crystal	symmetry	case	method	remark	result	experiment
tetragonal In2GaPAs2	P-4m2	neutral Ga on the In site (GaIn) (next to 2 As and 2 P), 24-atom cell	LDA	-	computed gap between filled and empty levels 0.000 eV	-
SnPbSe2	P4/mmm	-	PBEsol	doubtful: the result may have an error that comes from the set-up or the analysis	shear modulus (Hill average) 30.22 GPa; Young's modulus (Hill average) 76.83 GPa; Poisson's ratio (Hill average) 0.271; longitudinal speed of sound in a polycrystal 3.619 km/s; transverse speed of sound in a polycrystal 2.028 km/s; elastic Debye temperature 223.1 K	-
Sn2Si3Ge5	Cm	P substituting for Ge (site 2 of 5), 1 in 15	LDA	-	computed gap between filled and empty levels 0.000 eV	-
trigonal magnesium tin nitride	P3m1	-	PW91	-	computed band gap 0.00 eV	MgSnN2 (alloy, Fm-3m): band gap = 2.3 eV
In4SeS3	Pm	-	PET-MAD-S 1.6+D3(BJ) (machine-learned potential)	-	volume 24.5 Å³ per atom	-
SnSiGe2	P3m1	Bi substituting for Sn (site 3 of 3), 1 in 9	r²SCAN	doubtful: it includes the strain energy of another functional's geometry	substitution energy 1.09 eV	-
hexagonal Ti6AlSiC4	P-6m2	-	r²SCAN	-	lattice constant a 3.069 Å; lattice constant c 18.14 Å	-
rutile TiO2	P42/mnm	(100) surface, 13.9 Å film	r²SCAN	-	electron affinity 5.40 eV	TiO2 (rutile, P42/mnm): electron affinity = 4 eV (single crystal, vacuum-reduced n-type, derived using Au work function 4.9 eV, Au Schottky barrier height)
tetragonal W2AlSi3	P4mm	Ge atom occupying a Si lattice site (GeSi) (next to 4 Al, 1 Si and 5 W), 1 in 12	PBE	-	density of states within about 0.4 eV of the Fermi level 0.333 states/eV per atom	-
orthorhombic ordered W0.5Mo0.5O3	Amm2	sheet, 2 layers	rev-vdW-DF2	doubtful	work function 8.98 eV	-
Si3N4	-	(0001) film, about 7 Å thick	rev-vdW-DF2	-	computed smallest direct gap 1.893 eV	-
NiPtCo2Al8	P422	-	MACE-MPA-0 (machine-learned potential)	-	volume 14.5 Å³ per atom	-
hexagonal HfSe	P-6m2	(11-20) face, 7.0 Å film	r²SCAN	-	surface energy 1.54 J/m²	-
trigonal TiSn2NbS8	P3m1	As atom occupying a S lattice site (AsS) (site 2 of 8), 4.17% As	r2SCAN+rVV10	-	density of states within about 0.4 eV of the Fermi level 0.257 states/eV per atom	-
rhombohedral Fe2Ni2AsP	R-3m	-	PBEsol	-	net moment 0.18 μB per atom	-
beta-cristobalite silicon(IV) oxide	I-42d	neutral Cu interstitial (Cu_i), under +1% of biaxial strain in the (001) plane, 24-atom cell, O-rich	MACE-MPA-0 (machine-learned potential)	-	defect formation energy 3.11 eV	-